formula & space group & system & method & theoretical VBM–CBM gap [eV] & measured \\
\hline
K2NaTa3O9 & P-3m1 & -2.4% biaxial strain in the (0001) plane, other dimensions held & vdW-DF & 2.28 & - \\
NbAu5 & Cmmm & - & HSE & 0.00 & - \\
ordered Hf$_{0.5}$Ti$_{1.5}$SiC$_{3}$ & P3m1 & uniaxial [11-20] strain of +0.8% & HSE & 1.38 & - \\
antifluorite dilithium sulfide & Fm-3m & - & GW (G₀W₀@PBE) & 5.07 & - \\
CaRhSe3 (calcium rhodium selenide) & Cmcm & (001) in-plane biaxial strain of -1% & r²SCAN & 0.00 & - \\
CrMoMn$_{2}$Rh$_{12}$ & I4/mmm & - & v2-sregTM & 0.00 & - \\
La$_{6}$FeCoC$_{8}$ & P-1 & - & GGA-PBEsol & 0.00 & - \\
CuAl$_{2}$PSe$_{2}$ & I-4m2 & - & M06-2X & 4.63 & - \\
TiTaO4 & P21/c & - & GGA-PBEsol & 0.00 & - \\
RhAg6 & I4/mmm & - & r²SCAN & 0.00 & - \\
C$_{4}$H$_{2}$N$_{4}$S$_{4}$ & C2/c & at 3 GPa & HSE06+D3 & 4.26 & - \\
CAsF5N2OTe2 & P2_1/c & - & HSE06+D3 & 2.29 & - \\
Nb2Se3 & P21/m & +1.2% biaxial strain in the (100) plane & HSE & 0.00 & unstrained Nb2Se3 (P21/m): band gap 0 eV (a metal, no gap) \\
thortveitite-type indium digermanate & - & - & mBJ & 4.32 & band gap 4.43 eV \\
ordered In$_{0.5}$Al$_{0.5}$Te & R3m & - & HSE & 0.00 & - \\
La$_{2}$Er$_{2}$In$_{2}$O & I4/mmm & - & HSEsol & 0.00 & - \\
Pd$_{8}$Sn$_{3}$Pb & Pm & uniaxial [100] strain of -3% & TASK & 0.00 & - \\
Zr$_{3}$MoC$_{4}$ & R-3m & - & HSE & 0.00 & - \\
RuO2 & P42/mnm & - & HSE & 0.00 & band gap 0 eV (a metal, no gap) \\
cobalt monogermanide & P6/mmm & - & HSEsol & 0.00 & CoGe (P213): band gap 0 eV (metallic, no gap) \\
zinc-blende cadmium(II) selenide & F-43m & +2.4% (110) biaxial strain & SCAN & 0.75 & unstrained CdSe (sphalerite, F-43m): band gap 1.7 eV (300 K, direct) \\
VCoGe & P4/nmm & - & HSE & 0.00 & - \\
NiPdZn10 & Imm2 & +1.5% uniaxial strain along [010] & HSE & 0.00 & - \\
C$_{2}$H$_{4}$N$_{4}$ & P2$_{1}$/c & at 1 GPa & evGW0@PBEsol & 8.00 & - \\
GaAl$_{4}$N$_{2}$As$_{3}$ & I-4m2 & lattice fixed to that of InAl$_{4}$N$_{2}$As$_{3}$ & WC & 0.00 & - \\
LaBaO2Br & I4mm & on the lattice of LaPbO2Br & RS-DDH & 5.17 & - \\
Hf$_{6}$Bi$_{2}$P & P-62m & - & revTPSS & 0.00 & - \\
monoclinic lanthanum dititanate & - & - & AM05 & 2.83 & band gap 3.8 eV (monoclinic perovskite) \\
CaAu5Si2 & Immm & -1% uniaxial strain along [010] & HSE12s+SOC & 0.00 & - \\
ordered Hf$_{0.5}$Ti$_{0.5}$S$_{0.5}$Se$_{1.5}$ & Pm & - & vdW-DF2 & 0.00 & - \\
SrCaSn2O6 & P4/mmm & - & GW (G₀W₀@HSE06) & 4.14 & - \\
cyclododecasulfur (elemental sulfur) & - & -3% (001) biaxial strain & r2SCAN+D3(BJ) & 2.24 & unstrained S (orthorhombic, Fddd): band gap 2.6 eV \\